compound & symmetry & system & experiment & theory & result \\
\hline
cubic KZnF$_{3}$ & - & uniaxial strain ∥ [001]: -2% & - & PET-OMat-S (machine-learned potential) & E$_{strain}$ 1.771 meV atom⁻¹; uniaxial stress (+ tensile, − compressive) -2.033 GPa \\
trigonal ordered Sn$_{0.5}$Ge$_{0.5}$Pb$_{2}$ & P3m1, No. 156 & under an applied pressure of 0.5 GPa & - & r2SCAN meta-GGA & atomic volume 37.0 Å3/atom \\
monoclinic Ga$_{3}$ScO$_{6}$ & Cm, No. 8 & biaxial ε$_{∥}$ = -2.4%, (001) plane & - & DFT (PBE) & atomic volume 11.3 Å3/atom \\
tetragonal TiTaN$_{2}$ & I4$_{1}$/amd, No. 141 & - & - & DFT (PBE) & K$_{0}$ 305 GPa \\
trigonal Pb$_{2}$MgSe$_{2}$Te & P$\bar{3}$m1, No. 164 & uniaxial strain ∥ [0001]: +0.8% & - & DFT (PBE) & effective mass of electrons 0.22 m0 \\
hexagonal DyH3O3 & P63/m & - & density 5.86 g/cm³, a = 6.25 Å (hexagonal) & DFT (PBE) & theoretical density 5.650 g/cm³; mean nearest-neighbor separation 1.182 Å; cell parameter a 6.385 Å; c 3.555 Å; average Dy-site bond length (15 nearest neighbors) 2.583 Å \\
tetragonal Sn$_{3}$Se$_{2}$Te & I4/mmm, No. 139 & - & - & DFT (PBEsol) & atomic volume 28.0 Å3/atom \\
Co2P2S3Se3 & R3 & - & - & SCAN & density of states within about 0.2 eV of the Fermi energy 0.151 states/eV per atom \\
rhombohedral Bi$_{3}$AlO$_{6}$ & R3, No. 146 & - & - & DFT (PBEsol) & formation enthalpy -1.64 eV atom⁻¹ \\
Mg3Sb2 & P-3m1 & -1% biaxial strain in the (10-10) plane & unstrained Mg3Sb2 (P-3m1): volume 26.18 Å³/atom (diffraction) & PW91 & atomic volume 26.6 Å3/atom \\
MgPbBi2 & P4/mmm & +2.4% biaxial strain in the (001) plane & - & DFT (PBEsol) & strain perpendicular to the (001) plane -2.754 % \\
ZrVN2 & P4/mmm & - & - & revPBE & density of states within about 0.2 eV of the Fermi energy 0.701 states/eV per atom; average band velocity magnitude at E$_{F}$ 3.984 10⁵ m/s; spin polarization near the Fermi level 42.71 %; maximum local spin moment 1.043 Bohr magnetons \\
CdIn2GeO6 & P-6m2 & - & - & PBE+D3(BJ) & theoretical density 6.335 g/cm³; mean nearest-neighbor separation 2.007 Å; cell parameter a 3.515 Å; c 12.51 Å; average Ge-site bond length (2 nearest neighbors) 1.796 Å \\
orthorhombic PbBi$_{2}$RuO$_{6}$ & Pmm2, No. 25 & under an applied pressure of 8 GPa & - & r2SCAN meta-GGA & longest Ru–neighbour distance in the first coordination sphere 1.996 Å; ΔV/V$_{0}$ -12.02 % \\
orthorhombic TiSi & Cmmm, No. 65 & uniaxial strain ∥ [001]: +2% & - & DFT-LDA & density of states within about 0.2 eV of the Fermi energy 0.566 states/eV per atom; average band velocity magnitude at E$_{F}$ 4.621 10⁵ m/s \\
α-NaOH & Cmcm & - & - & DFT-LDA & theoretical E$_{g}$^dir 2.612 eV \\
trigonal AgInSe$_{2}$ & P3m1, No. 156 & - & AgInSe2 (I-42d): volume 27.27 Å³/atom (diffraction) & PET-OMat-S (machine-learned potential) & atomic volume 29.3 Å3/atom \\
GeSiC2 & P-3m1 & - & - & r2SCAN meta-GGA & theoretical E$_{g}$^dir 1.879 eV \\
trigonal CdZn$_{5}$S$_{5}$Se & P3m1, No. 156 & - & - & DFT (PBE) & direction-averaged hole mass m$_{h}$ (harmonic mean) 0.417 m0; Hill shear modulus 28.22 GPa; Young's modulus E in the Hill approximation 73.82 GPa; elastic stiffness constant C$_{11}$ 102.8 GPa; elastic stiffness constant C$_{12}$ 47.65 GPa \\
orthorhombic Hf$_{2}$AlTiC$_{4}$ & Pmmm, No. 47 & uniaxial strain ∥ [100]: +1% & - & WC & density of states within about 0.2 eV of the Fermi energy 0.325 states/eV per atom \\
trigonal Y$_{2}$PTe$_{2}$Se & P$\bar{3}$m1, No. 164 & - & - & r2SCAN meta-GGA & theoretical energy band gap 0.00 eV \\
Zr2InC MAX phase & P63/mmc & - & density 7.1 g/cm³ (theoretical density from lattice parameters), a = 3.349 Å (powder, X-ray diffraction) & DFT (PBE) & theoretical density 6.927 g/cm³; mean nearest-neighbor separation 2.527 Å; cell parameter a 3.366 Å; c 15.11 Å; average Zr-site bond length (3 nearest neighbors) 2.303 Å \\
trigonal ordered Ge$_{0.5}$Sn$_{0.5}$VC & P3m1, No. 156 & - & - & SCAN & theoretical energy band gap 0.00 eV \\
Hf4S7Se & P3m1 & - & - & r²SCAN+D3(BJ) & theoretical density 6.178 g/cm³; mean nearest-neighbor separation 2.545 Å; cell parameter a 3.636 Å; c 23.88 Å; average Hf-site bond length (6 nearest neighbors) 2.550 Å \\